Calculated properties

Within r²SCAN, ScCuTl₂Cl₆ [Fm3̄m] is found to have a volume of 24.8 Å³ per atom.
Within r2SCAN+rVV10, BaFrP [P4/nmm] is found to have a volume of 42.4 Å³ per atom.
CdSrCs₂Br₆ [P3̄m1] was studied in r2SCAN+rVV10, where its volume equals 37.0 Å³ per atom.
Within r²SCAN, NaLi5As2 [P4/mmm] is found to have a volume of 15.3 Å³ per atom.
K2LiAlH6 [Fm-3m] was studied in r2SCAN+rVV10, where its volume equals 11.6 Å³ per atom.
half-Heusler BiPdY was studied in r2SCAN+rVV10, where its volume equals 24.6 Å³ per atom.
Within r²SCAN, PtMgBaK₃ [P4/nmm] is found to have a volume of 51.0 Å³ per atom.
Within r2SCAN+rVV10, CdCl2-type NiI₂ is found to have a volume of 29.2 Å³ per atom.
Within r2SCAN+rVV10, BiSeBr [Pmmn] is found to have a volume of 32.0 Å³ per atom.
Within r²SCAN, IrLaSiN [P4/nmm] is found to have a volume of 16.6 Å³ per atom.
Tl3TaO4 [P63] was studied in r2SCAN+rVV10, where its volume equals 20.4 Å³ per atom.
As measured, Li4P2S6 (P321) has a volume of 17.53 Å³/atom (298 K, diffraction). Within HSE06+D3, Li₄P₂S₆ [P3̄1m] is found to have a volume of 16.2 Å³ per atom.
H₃OGeCl₃ [R3] was studied in r2SCAN+D4, where its volume equals 19.6 Å³ per atom.
BaAgGe3 [I4mm] was studied in r²SCAN, where its volume equals 23.1 Å³ per atom.
Experimentally, YTiGe (P4/nmm) has a volume of 20.85 Å³/atom (diffraction). Within PBEsol, YTiGe [P4/nmm] is found to have a volume of 20.4 Å³ per atom.
Experimentally, GaY (Cmcm) has a volume of 23.79 Å³/atom (diffraction). Within r²SCAN, GaY [Cmcm] is found to have a volume of 23.9 Å³ per atom.